double perovskite Cs$_2$NaYbCl$_6$ / HSE (remark: doubtful: two programs disagree under PBEsol; 4f levels left out) / computed energy gap 6.79 eV [experiment: Cs2NaYbCl6 (Fm-3m): optical gap = 4.12 eV (nanostructure, UV-vis absorption)]
Li$_2$Al$_2$SiS$_6$ (Cc, No. 9), at the lattice parameters of Li$_2$Ga$_2$SiS$_6$ / HSE / computed energy gap 4.03 eV
C$_4$H$_8$Cl$_2$N$_8$Zn (P2$_1$/c, No. 14), P = 6 GPa / LDA / computed energy gap 4.19 eV
wurtzite AlSb / AM05 / computed energy gap 0.98 eV [experiment: AlSb (sphalerite, F-43m): band gap = 1.58 eV (300 K, indirect)]
LuPt7 (Fm-3m) / HSE / computed energy gap 0.00 eV
Cd$_5$HgO$_6$ (C2/m, No. 12), +0.8% (001) biaxial strain / HSE (remark: doubtful) / computed energy gap 0.22 eV
SnPtS$_4$ (P$\bar{4}$m2, No. 115), +3% [001] uniaxial strain / r²SCANh / computed energy gap 2.25 eV
CsRbK$_2$Pt$_2$Te$_4$ (C2, No. 5), -0.5% (010) biaxial strain / HSE / computed energy gap 1.67 eV
ordered GaSe$_{0.75}$S$_{0.25}$ (P1, No. 1), ordering with Cm symmetry, 39% of pairs unlike / HSE06+D3 / computed energy gap 2.11 eV
La$_2$TaNbO$_8$ (P2, No. 3), [100], [010] shear strain component = +1.5% / evGW0@PBEsol / computed energy gap 5.82 eV
PdCu$_2$Al$_3$ (P4/mmm, No. 123), +1.6% (001) biaxial strain / GGA-PBEsol / computed energy gap 0.00 eV
C10H4N2S2 (P-1) / LDA / computed energy gap 1.89 eV